Calculated properties

According to DFT-PBE, Nb2V2MnC3 in P63/mmc has a lattice parameter along the a axis of 3.055 Å and a c-axis lattice parameter of 23.68 Å.
At the DFT-PBEsol level, orthorhombic tridymite (SiO2) in #20 (+2% biaxial strain in the (001) plane) shows a lattice parameter along the a axis of 5.101 Å, a b lattice parameter of 9.053 Å, a c-axis lattice parameter of 8.336 Å, a mass per unit volume of 2.074 g cm⁻³, an average nearest-neighbor distance of 1.615 Å and a shortest O–X distance (X in the first shell) of 1.610 Å. Experiment gives SiO2 (C2221) a = 5.034, b = 8.755, c = 8.212 Å (diffraction, on the paper's own axes). Experiment gives unstrained SiO2 (α-tridymite, C2221) a density of 2.26 g/cm³ (natural mineral).
At the DFT-PBEsol level, Mg2CdZnO4 in #6 (-2% biaxial strain in the (001) plane) shows a lattice parameter along the a axis of 5.220 Å, a b lattice parameter of 3.258 Å, a c-axis lattice parameter of 5.948 Å, a mass per unit volume of 4.767 g cm⁻³, an average nearest-neighbor distance of 1.981 Å and a shortest Mg–X distance (X in the first shell) of 1.918 Å.
According to PBE+U, Cs4Ni2O5 in C2/c has a lattice parameter along the a axis of 7.450 Å, a b lattice parameter of 18.02 Å, a c-axis lattice parameter of 7.827 Å and a β (conventional cell) of 107.8 degrees.
According to DFT-r2SCAN, InGa2AlO6 in R3 (-0.5% uniaxial strain along [1-100]) has a lattice parameter along the a axis of 5.055 Å, a c-axis lattice parameter of 13.66 Å, a mass per unit volume of 6.197 g cm⁻³, an average nearest-neighbor distance of 1.932 Å, a shortest O–X distance (X in the first shell) of 1.905 Å and a longest O bond length in the first coordination shell of 2.269 Å.
At the DFT-PBEsol level, TaNb3N4 in #25 (-1% biaxial strain in the (001) plane) shows a lattice parameter along the a axis of 2.926 Å, a b lattice parameter of 5.463 Å, a c-axis lattice parameter of 5.152 Å, a mass per unit volume of 10.40 g cm⁻³, an average nearest-neighbor distance of 2.178 Å and a shortest Nb–X distance (X in the first shell) of 2.176 Å.
At the DFT-PBE level, Be10ZnCdO12 in #1 (+2% biaxial strain in the (010) plane) shows a lattice parameter along the a axis of 5.497 Å, a b lattice parameter of 5.344 Å, a c-axis lattice parameter of 7.842 Å, a mass per unit volume of 3.825 g cm⁻³, an average nearest-neighbor distance of 1.680 Å and a shortest Be–X distance (X in the first shell) of 1.582 Å.
At the DFT-PBE level, Ag2PdGe in #156 (at 5 GPa) shows a lattice parameter along the a axis of 2.953 Å, a c-axis lattice parameter of 8.722 Å, a mass per unit volume of 9.955 g cm⁻³, an average nearest-neighbor distance of 2.683 Å and an average Pd-site bond length (12 nearest neighbors) of 2.822 Å.